Sc2MgIn intermetallic (Fm-3m, no. 225)
functional: r²SCAN
D_calc: 4.26 g/cc
decomposition energy ΔEd (compound minus competing phases): 6 meV atom⁻¹
cohesion energy: 3.39 eV/atom
D(EF): 0.78 per eV per atom

RbVP2S7 (C2, no. 5)
functional: r²SCAN+rVV10
D_calc: 2.68 g/cc
decomposition energy ΔEd (compound minus competing phases): -27 meV atom⁻¹
cohesion energy: 3.89 eV/atom

Tl4MoO5 (thallium molybdenum oxide) (I-4, no. 82)
functional: r²SCAN
magnetization M: 0.0 μ_B/atom

RbK5O3 (rubidium potassium oxide) (P4/nmm, no. 129)
functional: HSE
theoretical minimum direct band gap: 3.12 eV

MnGe (manganese germanide) (P4/mmm, no. 123)
functional: r²SCAN
D_calc: 6.95 g/cc
cohesion energy: 3.58 eV/atom
D(EF): 0.555 per eV per atom

Ba3Ti4F18 (barium titanium fluoride) (P-1, no. 2)
functional: r²SCAN
remark: the magnetic order is undecided
magnetization M: 0.2 μ_B/atom

thiospinel Ni2CoS4 (Fd-3m, no. 227)
functional: PBEsol+DMFT at 600 K with a fixed double counting
relative DMFT spectral weight of the magnetic ions at the poorer gap edge (taken as 0 for no gap or a gap set by a wide band): 0.0 %

LiSrSb (lithium strontium antimonide) (P-62m, no. 189)
functional: GGA-PBE
mean atomic volume: 29 Å^3/atom
lab value: LiSrSb (Pnma): volume 27.29 Å³/atom (diffraction)

SrBiO2Cl (Cmcm, no. 63)
functional: r²SCAN+rVV10
mean atomic volume: 20 Å^3/atom

Li6YSb3 (lithium yttrium antimonide) (R-3m, no. 166)
functional: HSE
theoretical minimum direct band gap: 1.46 eV

Fr5Co2O7 (francium cobalt oxide) (Pc, no. 7)
functional: r²SCAN+U
mean atomic volume: 25 Å^3/atom

CuPtF6 (copper platinum fluoride) (P-1, no. 2)
functional: r²SCAN
D_calc: 6.38 g/cc
decomposition energy ΔEd (compound minus competing phases): -69 meV atom⁻¹
cohesion energy: 3.51 eV/atom

Cs2LiVO4 (Cmc21)
functional: GGA-PBE
theoretical VBM–CBM gap: 4.0 eV
lab value: band gap 3.7 eV (orthorhombic Cmc21, powder, UV-vis-NIR diffuse reflectance)

MgCdI4 (Cm)
functional: r²SCAN+rVV10
D_calc: 4.17 g/cc
decomposition energy ΔEd (compound minus competing phases): 53 meV atom⁻¹
cohesion energy: 2.41 eV/atom

PdPtS2 (palladium platinum sulfide) (Pmmm, no. 47)
functional: mBJ
theoretical difference between the lowest direct gap and the fundamental band gap in mBJ: 0.00 eV

KNO3 (P-421m)
functional: GGA-PBE
D_calc: 2.18 g/cc
decomposition energy ΔEd (compound minus competing phases): 26 meV atom⁻¹
cohesion energy: 4.09 eV/atom
lab value: KNO3 (Pnma): cohesive energy 1804.1 kJ/mol (298 K); KNO3 (orthorhombic, Pnma): density 2.11 g/cm³ (298 K)

inverse spinel Cd2SnO4 (Imma, no. 74)
functional: DD-r²SCANH with spin-orbit coupling
energy by which the lowest direct gap exceeds the band gap with the DD-r2SCANH functional: 0.03 eV

PbTiO3 (lead titanium oxide) (P4mm, no. 99)
functional: vdW-DF-cx
magnetization M: 0.0 μ_B/atom

BaSrFe4O8 (P-31m)
functional: r²SCAN
D_calc: 4.65 g/cc
decomposition energy ΔEd (compound minus competing phases): -32 meV atom⁻¹
cohesion energy: 5.41 eV/atom

Ag3TaS4 (P-43n)
functional: r²SCAN
theoretical VBM–CBM gap: 1.0 eV

Li2Ni3O3F2 (I4/mmm)
functional: r²SCAN+U
magnetization M: 0.0 μ_B/atom

hematite (Fe2O3)
functional: r²SCAN linear response, Monte Carlo
antiferromagnetic ordering temperature T_N from linear-response exchange parameters: 1041 K
lab value: Néel temperature 680 °C (α, approximate)

LiYBe2F8 (lithium yttrium beryllium fluoride) (I-4m2, no. 119)
functional: HSE
theoretical minimum direct band gap: 10.59 eV
D_calc: 3.29 g/cc
decomposition energy ΔEd (compound minus competing phases): 22 meV atom⁻¹

KLiOs2O6 (potassium lithium osmium oxide) (C2/m, no. 12)
functional: r²SCAN
magnetization M: 0.0 μ_B/atom